- NaRhSe2 [R3m, No. 160]: PBEsol compression modulus 59 GPa
- MoRu4Co [R3, No. 146], (0001) biaxial strain, ε = +1.6%: r²SCAN V/N 14 Å3/atom
- Fe2Mn5CoAl4 [I4mm, No. 107]: r²SCAN electronic DOS in a window of about ±0.4 eV centered on the Fermi energy 0.535 states/eV per atom, spin polarization near the Fermi level -30.24 %, frequency of the highest optical mode at Γ in the computed cell 360.4 cm-1, maximum site-projected spin moment 3.483 Bohr magnetons, energy of mixing ΔE_mix (reference states: FeCo3Al2 and FeMn3Al2, both in space group P4/mmm) 24.89 meV per atom
- SnPt2S4Se2 [P3m1, No. 156], uniaxial strain ∥ [1-100]: +3%: r²SCAN+D3(BJ) computed bandgap energy 0.5 eV
- HfNi2Si2 [I4/mmm], at 10 GPa: PBEsol+DMFT max. long-lived d moment (PM state) 0.051 Bohr magnetons, highest instantaneous on-site magnetic moment of the d electrons 0.955 Bohr magnetons, effective mass enhancement 1.123
- NaAcTe2 [P63/mmc]: PET-MAD-S 1.6 (machine-learned potential) lowest optical phonon frequency at Γ (imaginary shown as negative) 11.51 cm-1
- Zr3MnO [Pm-3m, No. 221], uniaxial strain ∥ [110]: -3%: r²SCAN total magnetic moment per atom 0.5 Bohr magnetons per atom
- L12 Al3Y [Pm-3m]: PBEsol room-temperature resistivity 8 μΩ cm
- NiAl [Pmmn]: HSE12s computed bandgap energy 0.0 eV [experiment: NiAl (CsCl structure, Pm-3m): band gap 0 eV (metallic, no gap)]
- CuAu-I-type MnPd: LDA (VWN) electronic DOS in a window of about ±0.4 eV centered on the Fermi energy 0.502 states/eV per atom, maximum site-projected spin moment 3.724 Bohr magnetons [experiment: MnPd (CuAuI type, P4/mmm): ordered moment 4.4 μB (for Mn, 298 K, neutron diffraction)]
- Mg4Bi2AsPO12 [Amm2, No. 38]: M06-SX computed bandgap energy 5.4 eV
- V3B4 [Immm, No. 71], uniaxial strain ∥ [100]: +2%: r²SCAN lowest optical phonon frequency at Γ (imaginary shown as negative) 244.8 cm-1
- InZrAg [P6_3/mmc, No. 194]: PBEsol V/N 20 Å3/atom
- Cu4As [I4/m, No. 87], uniaxial strain ∥ [110]: +2.4%: SOGGA11 electronic DOS in a window of about ±0.2 eV centered on the Fermi energy 0.333 states/eV per atom, E(ε) − E(0) 1.655 meV per atom, uniaxial normal stress (compression negative) 1.600 GPa
- Cu2ZnI4 [I-42m, No. 121], uniaxial strain ∥ [100]: -1%: evGW@r²SCAN computed bandgap energy 3.5 eV [experiment: Cu2ZnI4 (I-42m): band gap 3.1 eV (film, optical absorption)]
- IGZO [R3m, No. 160], uniaxial strain ∥ [1-100]: +0.75%: LDA E(ε) − E(0) 0.315 meV per atom, uniaxial normal stress (compression negative) 1.170 GPa